Calculated properties

| crystal | space group | system | functional | computed electronic band gap [eV] | observed |
|---|---|---|---|---|---|
| Ga2BiLaO6 | P4/mmm | at 10 GPa | PBE0@PBE | 4.88 | - |
| Hg2SeTe | Pmc2_1 | - | DFT-PBEsol | 0.00 | - |
| SnAlZn3Pt3 | Amm2 | - | DFT-PBE | 0.00 | - |
| GaInN2 | P3m1 | - | PBE+D3 | 0.24 | In0.5Ga0.5N (alloy, wurtzite, P63mc): band gap 1.75 eV (film, 295 K, optical absorption) |
| SiO2 | Pbcn | on the lattice of GeO2 | HSEsol | 4.62 | unstrained SiO2 (phase not stated): band gap 9.0 eV (300 K) |
| BaCo2As2 | I4/mmm | - | DFT-PBE | 0.00 | band gap 0 eV (a metal, no gap) |
| MgGeN2 | R-3m | on the lattice of MgSnN2 | AM05 | 1.04 | MgGeN2 (Pna21): band gap 4.28 eV (film, optical transmittance) |
| SnReSe4 | P3m1 | at 1 GPa | DFT (LDA) | 0.00 | - |
| CdZnSe2 | P3m1 | +1.5% shear strain between [1-100] and [0001] | DFT-PBEsol | 0.64 | unstrained CdZnSe2 (alloy, F-43m): band gap 2.1 eV (experimental value quoted from Adachi's 2009 compilation) |
| Cd5S3Se2 | I-4m2 | - | DFT (LDA) | 0.49 | - |
| AlAgPtRu | F-43m | - | revPBE | 0.00 | - |
| Ga2SeS | P-6m2 | -2.4% uniaxial strain along [1-100] | vdW-DF2 | 1.14 | - |
| Mg10GeBi | C2 | +2.4% biaxial strain in the (001) plane | AM05 | 0.00 | - |
| tetragonal TiPbO3 | P4mm | +1.5% uniaxial strain along [110], other dimensions held | PBEsol0 | 3.92 | - |
| PbCsBr2Cl | P4/mmm | - | GW (G0W0@PBE) | 2.30 | PbCsBr2Cl (phase not stated): band gap 2.57 eV (polycrystal) |
| LiSbTe2 | R-3m | -3% biaxial strain in the (0001) plane | HSE06@PBE | 0.91 | - |
| SrCO3 | Pnma | - | SCAN | 5.10 | - |
| Zr2CaBaO6 | P4/mmm | at 8 GPa | DFT-PBE | 3.32 | - |
| Al2TaTi | C2/m | +0.75% uniaxial strain along [010] | DFT (r2SCAN) | 0.00 | - |
| AlScSb2 | P3m1 | - | DFT-PBEsol | 0.91 | - |
| ZrGeO4 | Cmmm | - | HSE06@PBE | 3.33 | - |
| Al5CuMoTa | P4/mmm | -3% biaxial strain in the (001) plane, other dimensions held | DFT (r2SCAN) | 0.00 | - |
| AlBaSiH | P3m1 | +0.5% biaxial strain in the (0001) plane | HSE06@PBE | 1.09 | - |
| ReNbS2Te2 | - | sheet | DFT (r2SCAN) | 0.91 | - |
| CdVO3 | Cmcm | - | DFT (r2SCAN) | 1.06 | - |
| NiPd3Co2Fe2 | P2/m | +1.6% biaxial strain in the (001) plane | DFT (r2SCAN) | 0.00 | - |
| Al4ZnMgO8 | F-43m | - | DFT-PBEsol | 4.42 | - |
| InSc2YN4 | P2/m | - | GW (G0W0@PBE) | 1.53 | - |
| GaAlIn4As2Sb4 | Cm | +0.5% biaxial strain in the (010) plane | DFT-PBEsol | 0.00 | - |
| GaP | - | +2% biaxial strain in the (110) plane | GW (G0W0@PBE) | 1.90 | GaP (F-43m): band gap 2.25 eV (p-type) |
| BiV6Sb | P-6m2 | +3% biaxial strain in the (11-20) plane, other dimensions held | DFT-PBEsol | 0.00 | - |
| HfSnSi2O8 | Pmmm | - | hybrid DFT (HSE06) | 3.48 | - |